When Bi2RuFeO6 in C2/m is calculated with HSE06, the theoretical band gap is 0.00 eV.
We ran GW (G0W0 from PBE) on WMoS₂Se₂ in P6̄m2 (ε_[11̄00] = -2%, uniaxial) (remark: doubtful) and found that its theoretical band gap is 1.24 eV. In the lab, WMoS2Se2 (alloy, P63/mmc) shows an optical gap of 1.74 eV (nanostructure, UV-Vis absorbance).
When cubic GeTe in Fm-3m is calculated with B3LYP (remark: doubtful: the step to a band edge, which was taken from another method's bands, may not hold here), the theoretical band gap is 0.80 eV. Experiment gives GeTe (amorphous) an optical gap of 0.52 eV (298 K, photon energy where absorption coefficient is 100 cm-1).
We ran PBE on PtAuHg2Ge2 in R-3m and found that its theoretical band gap is 0.00 eV.
We ran LDA on In2GaTe2Se in P3m1 (-4.5% biaxial strain in the (0001) plane) and found that its theoretical band gap is 0.00 eV.
When CaSrTi₂O₆ in Fm3̄m is calculated with r2SCAN+rVV10, the theoretical band gap is 2.26 eV.
We ran PW91 on CsMn₂P₂ in I4/mmm and found that its theoretical band gap is 0.00 eV.
We ran rSCAN on Zr₅CN₄ in R3̄m and found that its theoretical band gap is 0.00 eV.
We ran GW (G0W0 from PBE) on zinc-blende Si₀.₅Ge₀.₅ (-1.5% (001) biaxial strain) and found that its theoretical band gap is 0.83 eV. In the lab, Si0.5Ge0.5 (alloy, amorphous) shows an optical gap of 1.43 eV (film, hydrogenated a-Si,Ge:H, about 50 at.% Ge, magnetron sputtered, Tauc plot).
We ran GFN1-xTB (tight binding) on GeC (germanium carbide) in P6₃/mmc (pressure: 1.5 GPa) and found that its theoretical band gap is 1.36 eV.
We ran PBEsol on CsRbZrF₆ in P3̄m1 and found that its theoretical band gap is 6.96 eV.
We ran r2SCAN on LaScAl₂O₆ in P4/mmm and found that its theoretical band gap is 2.31 eV.
We ran PBEsol on Cu₃Mg₂CdAs₄ in P4̄2m and found that its theoretical band gap is 0.00 eV.
When MgAlPO₅ in P2₁/c is calculated with PBE, the theoretical band gap is 5.17 eV.
We ran LDA on AlGaO₃ in R32 and found that its theoretical band gap is 3.91 eV. Experiment gives AlGaO3 (alloy, R-3c) a band gap of 6.45 eV (film, XPS energy-loss onset).
When a two-dimensional (2D) nanosheet of ordered W₀.₅Mo₀.₅S₂ is calculated with LAK, the theoretical band gap is 1.99 eV.